Simulation summary

Rb₃TlPu₂Se₆ (C2/m) by r2SCAN+rVV10 => volume 32.1 Å³/atom
NpB₄ (P4/mbm) by r²SCAN => volume 10.3 Å³/atom
NaSnICl₂ (P2₁/m) by r2SCAN+rVV10 => volume 31.1 Å³/atom
NaBiIn₄S₈ (R3m) by r2SCAN+rVV10 => volume 24.3 Å³/atom
Na₂PbPuS₄ (P2/m) by r²SCAN => volume 24.2 Å³/atom
Mo2O3F (Cmcm) by r2SCAN+U => volume 12.3 Å³/atom
V₄IrGaC₂ (P6̄m2) by r²SCAN => volume 11.5 Å³/atom
Sc₆C₂O₂N (C2/m) by r²SCAN => volume 13.0 Å³/atom
MgFe₄(PO₄)₄ (P1) by r2SCAN+U => volume 15.0 Å³/atom
CuMgSi2O6 (C2/c) by r²SCAN => volume 10.3 Å³/atom
Ti₃CNS (P3̄m1) by r²SCAN => volume 11.4 Å³/atom
FrAgPaS₃ (Cmcm) by r2SCAN+rVV10 => volume 28.4 Å³/atom
Sc₂O₂IBr (C2/m) by r2SCAN+rVV10 => volume 20.9 Å³/atom
Tl₅Se₂Cl (P4/ncc) by r2SCAN+rVV10 => volume 29.3 Å³/atom
Na₂AgPtO₄ (P2/m) by r²SCAN => volume 12.2 Å³/atom
Ra₃P₂S₈ (P3̄m1) by r2SCAN+rVV10 => volume 26.7 Å³/atom
beta-USi₂ by r²SCAN => volume 18.6 Å³/atom [expt.: volume 20.08 Å³/atom (diffraction)]
Cs₂Mn₃I₈ (C2/m) by r2SCAN+U+rVV10 => volume 43.1 Å³/atom
Sc(SO₄)Cl (P4/nmm) by r²SCAN => volume 15.3 Å³/atom
RbFeInCl₆ (C2) by r2SCAN+U+rVV10 => volume 29.2 Å³/atom
TbMn2 (Cmcm) by r²SCAN => volume 19.6 Å³/atom [expt.: TbMn2 (Fd-3m): volume 18.44 Å³/atom (diffraction)]
NiPdZnAl (P4mm) by r²SCAN => volume 12.9 Å³/atom
FeSc2NpO8 (Cmmm) by r2SCAN+U => volume 12.2 Å³/atom
Sc₃CSF (P2₁/m) by r²SCAN => volume 15.5 Å³/atom
ScPt5B (P4/mmm) by r²SCAN => volume 14.5 Å³/atom
C₆H₁₈Cl₂O₆P₂Pd (Cc) by r2SCAN+rVV10 => volume 10.2 Å³/atom [expt.: volume 10.82 Å³/atom (125 K, diffraction)]
CoAuSe₄ (P2/m) by r²SCAN => volume 20.9 Å³/atom
GdPd (Cmcm) by r²SCAN => volume 22.9 Å³/atom [expt.: volume 22.41 Å³/atom (diffraction)]
SrAu₂ZnGe (Imm2) by r²SCAN => volume 21.5 Å³/atom
MgNb₂Se₄ (C2/m) by r²SCAN => volume 20.9 Å³/atom
AgMgRhCl₆ (P3̄1c) by r²SCAN => volume 22.1 Å³/atom
K₃CeY₃Te₈ (R3̄m) by r2SCAN+rVV10 => volume 37.1 Å³/atom